Calculated properties

tetragonal BaC2 [I4/mmm] by HSE06@PBE => calculated bandgap 2.82 eV
α-gallium orthophosphate [#152], uniaxially strained by -1.5% along [11-20] by HSE06@PBE => calculated bandgap 6.33 eV; vs experimental value: unstrained GaPO4 (P3121): band gap = 7.1 eV